Task: estimate the DFT-PBEsol result for CaZnSi$_{2}$N$_{4}$ in I-4.
Answer: shear modulus (VRH average) 74.20 GPa, E$_{Hill}$ 193.0 GPa, C11 314.9 GPa, C12 100.5 GPa and C13 143.3 GPa

Task: estimate the WC result for Mg3Y in Pm-3m.
Answer: minimum optical phonon frequency ω$_{min}$ at the Γ point (imaginary modes negative) 166.4 cm^-1

Task: estimate the hybrid DFT (HSE06) result for InGa$_{2}$AlSb$_{4}$ in P-42m (-1% biaxial strain in the (001) plane).
Answer: volume 30.2 Å³/atom

Task: estimate the PET-MAD-S 1.6 (machine-learned potential) result for BaSr$_{3}$Ca$_{4}$Sn$_{4}$ in Pm.
Answer: ΔE$_{f}$ -0.82 eV/atom

Q: What does DFT (r2SCAN) give for Gd$_{3}$ScN in Pm-3m?
A: The magnetic moment per atom is 4.85 Bohr magnetons per atom.

Q: What does PET-OMat-S (machine-learned potential) give for CuAu-ordered Ga$_{0.5}$Al$_{0.5}$N (at 3 GPa)?
A: The volume is 11.0 Å³/atom.

Task: estimate the optB88-vdW result for HfSeH$_{2}$ in R-3m (-1% biaxial strain in the (0001) plane).
Answer: energy relative to the unstrained structure 2.091 meV atom⁻¹ and average in-plane stress (tensile positive) -2.691 GPa

Task: estimate the HSEsol result for BiS2 in C2/m.
Answer: calculated bandgap 1.60 eV
When BiS2 (C2/m) is measured, the optical gap is 1.1 eV (at an unstated temperature, by UV-Vis-NIR spectroscopy).

Task: estimate the DFT-PBEsol result for Ta$_{2}$Hf$_{3}$VC$_{3}$ in P3m1.
Answer: ΔE$_{f}$ -0.57 eV/atom

Task: estimate the MACE-MPA-0 (machine-learned potential) result for TiMnIrSn in F-43m (remark: without LO-TO splitting).
Answer: highest Γ-point phonon frequency 213 cm^-1

Q: What does hybrid DFT (HSE06) give for CaBe$_{2}$P$_{2}$ in P-3m1?
A: The calculated bandgap is 1.44 eV.

Task: estimate the DFT-PBEsol result for Ca$_{2}$PdPtN$_{2}$ in Pmmm.
Answer: minimum optical phonon frequency ω$_{min}$ at the Γ point (imaginary modes negative) 72.53 cm^-1

Task: estimate the DFT-PBEsol result for Mg$_{3}$Nd in Fm-3m.
Answer: magnetic moment per atom 0.91 Bohr magnetons per atom

Task: estimate the PBEsol on HSE06 bands + spin-orbit coupling result for In3P2As in P3m1.
Answer: 300 K electron mobility averaged over x, y and z 5798 cm² V⁻¹ s⁻¹, in-plane (basal) electron mobility at 300 K 5844 cm² V⁻¹ s⁻¹, μ$_{e}$,∥c (300 K) 5707 cm² V⁻¹ s⁻¹, isotropically averaged hole mobility (T = 300 K) 290.7 cm² V⁻¹ s⁻¹, basal-plane μ$_{p}$ at 300 K 400.6 cm² V⁻¹ s⁻¹ and hole mobility along the c axis at 300 K 70.86 cm² V⁻¹ s⁻¹

Q: What does hybrid DFT (HSE06) give for VTaNbC$_{3}$ in P-3m1 (on the lattice of TiTaNbC3)?
A: The electronic DOS in a window of about ±0.4 eV centered on the Fermi energy is 0.332 states/eV per atom.

Q: What does r2SCAN+SOC give for orthorhombic Ti$_{3}$Sn?
A: The electronic DOS in a window of about ±0.4 eV centered on the Fermi energy is 1.026 states/eV per atom.

Task: estimate the r2SCAN+D3(BJ)-ATM result for Cu$_{2}$CdGeTe$_{4}$ in I-42m (+0.8% uniaxial strain along [001]).
Answer: volume 28.3 Å³/atom

Q: What does evGW0@r2SCAN give for Hg$_{4}$Br$_{3}$Cl$_{3}$I$_{2}$ in Fmm2?
A: The calculated bandgap is 2.66 eV.

Task: estimate the DFT-PBEsol result for SrCaZnBiAs in Cmc2$_{1}$ (remark: doubtful: the gap is so narrow that the bands may be inverted).
Answer: electron effective mass 0.05 m₀

Q: What does optB86b-vdW give for ordered NiSn$_{1.25}$Ge$_{0.75}$ in P-43m (+2.4% uniaxial strain along [001])?
A: The volume is 18.9 Å³/atom.

Task: estimate the hybrid DFT (HSE06) result for YScS$_{4}$ in P-1 (remark: doubtful: it includes the strain energy of another functional's geometry).
Answer: energy relative to the composition-weighted average of YS$_{2}$ and ScS$_{2}$ in their C2/m forms 13.22 meV atom⁻¹

Q: What does r2SCAN-L give for Ti$_{2}$NbWAl$_{2}$ in I4mm?
A: The ΔE$_{f}$ is -0.27 eV/atom.

Q: What does r2SCAN+D3(BJ)-ATM give for TaIrCu in Cmcm?
A: The electronic DOS in a window of about ±0.2 eV centered on the Fermi energy is 0.352 states/eV per atom.

Task: estimate the DFT-PBEsol result for Cd$_{4}$Hg$_{2}$S$_{3}$TeSe$_{2}$ in Cm (-2.4% biaxial strain in the (001) plane).
Answer: calculated bandgap 0.00 eV

Task: estimate the DFT (r2SCAN) result for AlGa3SnSb2Te in Cm.
Answer: volume 29.6 Å³/atom

Q: What does PBEsol+D3(BJ) give for ordered Na$_{0.5}$Li$_{1.5}$O in Pn-3m (remark: doubtful)?
A: The directional harmonic mean hole mass ⟨1/m$_{h}$*⟩⁻¹ is 1.481 m₀.

Task: estimate the hybrid DFT (HSE06) result for CaVPt$_{2}$Sn in I-4m2.
Answer: ΔE$_{f}$ -0.58 eV/atom

Task: estimate the hybrid DFT (HSE06) result for Ti3AlN in Pm-3m.
Answer: calculated bandgap 0.00 eV

Task: estimate the DFT-PBEsol result for bismuth niobate in Cmc2$_{1}$ (+2.25% uniaxial strain along [010], other dimensions held).
Answer: energy relative to the unstrained structure 2.172 meV atom⁻¹ and uniaxial normal stress (compression negative) 2.173 GPa

Q: What does DFT (LDA) give for ordered WS$_{0.5}$Se$_{1.5}$ in P-3m1?
A: The ΔE$_{f}$ is -0.45 eV/atom.

Q: What does r2SCAN+D3(BJ) give for CuAu3F8 in C2/m?
A: The magnetic moment per atom is 0.00 Bohr magnetons per atom.

Task: estimate the hybrid DFT (HSE06) result for VNb2 in P-3m1 (remark: doubtful).
Answer: mean Fermi velocity ⟨v$_{F}$⟩ 3.166 10⁵ m/s